monoclinic ordered Si0.375Ge0.625 (Pm) was studied in DFT-PBEsol, where its mean bond length between the Si site and its 4 nearest neighbours equals 2.407 angstrom.

Within DFT-PBEsol, hexagonal dicobalt silicide (P6_3/mmc) (under an applied pressure of 6 GPa) is found to have a density of states N(E) averaged over approximately EF ± 0.2 eV of 0.850 states/eV per atom.

hexagonal Pb2CGe (P6_3mc) (uniaxially strained by +3.6% along [1-100]) was studied in MACE-MPA-0 (machine-learned potential), where its mean atomic volume equals 25.3 Å³ per atom.

trigonal PbSi3C4 (P3m1) (uniaxially strained by -0.75% along [11-20]) was studied in GFN1-xTB (tight binding), where its calculated smallest valence-to-conduction band gap at the same k-point equals 2.369 eV.

Within PBE+D3(BJ), rhombohedral AlGaO3 (R-3c) is found to have a conduction-band effective mass of 0.30 m₀.

Within SevenNet-0 (machine-learned potential), trigonal LuYLa2O6 (P3m1) (30% unlike-species pairs, P3m1 ordering) is found to have a ΔE relative to the P3m1 ordered structure (20% unlike pairs) of -1.868 meV atom⁻¹.

Within DFT-PBEsol, trigonal ScIn4SbAs5N (P3m1) (in the In4ScAlAs5N lattice) is found to have a density of states N(E) averaged over approximately EF ± 0.4 eV of 0.269 states/eV per atom.

Sn2Si3Ge5 (I-4m2) was studied in DFT-PBEsol, where its ΔEf equals 0.06 eV atom⁻¹.

orthorhombic CuIr (Cmmm) was studied in DFT-PBE, where its density of states N(E) averaged over approximately EF ± 0.2 eV equals 1.054 states/eV per atom and its average Fermi velocity equals 3.902 10⁵ m/s.

Within PET-OMat-S (machine-learned potential), monoclinic Al3CuAg (P2/m) is found to have a bulk modulus of 84 GPa.

Within DFT-PBE, hexagonal Co6Nb6TaC8 (P6/m) is found to have a net spin moment of 0.00 μB per atom.

Within DFT-r2SCAN, AlB2-type chromium diboride is found to have a net spin moment of 0.68 μB per atom.

tetragonal ordered Si0.5Ge2.5N4 (I-4) ((001) biaxial strain, ε∥ = +1.5%, ε⊥ = 0) was studied in PET-MAD-S 1.6 (machine-learned potential), where its E_strained − E_unstrained equals 7.174 meV atom⁻¹ and its mean in-plane stress σ∥ (positive = tensile) equals 6.824 GPa.

cubic aluminium nitride (F-43m) was studied in DFT-PBEsol (remark: without LO-TO splitting), where its ω_max(Γ) equals 652 cm⁻¹. In experiments on AlN (F-43m), the highest zone-centre phonon is 646 cm⁻¹ (film, infrared spectroscopic ellipsometry).

tetragonal Ga2PtRu (P4/mmm) was studied in SCAN, where its density of states at the Fermi level equals 0.224 states/eV per atom and its average Fermi velocity equals 7.907 10⁵ m/s.

A sheet of SnHfS4 was studied in RPBE, where its electron affinity (EA) equals 6.32 eV.

Within HSE06@PBE, orthorhombic zirconium disulphide (Pca2_1) (uniaxially strained by -1.5% along [100]) is found to have a calculated smallest valence-to-conduction band gap at the same k-point of 2.141 eV.

Within DFT-PBEsol, rhombohedral ordered Ga0.75Al0.25Bi (R3m) is found to have a ΔEf of 0.07 eV atom⁻¹.

Within PET-OMAD-S+D3(BJ) (machine-learned potential), beta-gallium monosulfide (uniaxially strained by -0.75% along [1-100]) is found to have an E_strained − E_unstrained of 0.352 meV atom⁻¹ and an applied uniaxial stress (σ > 0 for tension) of -0.748 GPa.

trigonal AlTlPAs (P3m1) was studied in DFT-PBE, where its mean atomic volume equals 26.0 Å³ per atom.

Within PBE+D3(BJ), trigonal ordered MgBr1.5I0.5 (P3m1) (remark: without LO-TO splitting) is found to have an ω_max(Γ) of 322 cm⁻¹.

Within DFT-PBEsol, trigonal silver thioaluminate (P3m1) is found to have a lowest zone-center optical phonon frequency (negative if imaginary) of 48.27 cm⁻¹, a ⟨ε∞⟩ of 8.033 and a mean long-wavelength refractive index of 2.834. When AgAlS2 (chalcopyrite, I-42d) is measured, the refractive index is 2.3.

Within PBE+D3, In3GaSbAs3 (Pm) (-2.25% biaxial strain in the (001) plane) is found to have a calculated electronic band gap of 0.00 eV.

Within DFT-r2SCAN, Ge5Si11 (Pm) is found to have a conduction-band effective mass of 0.27 m₀.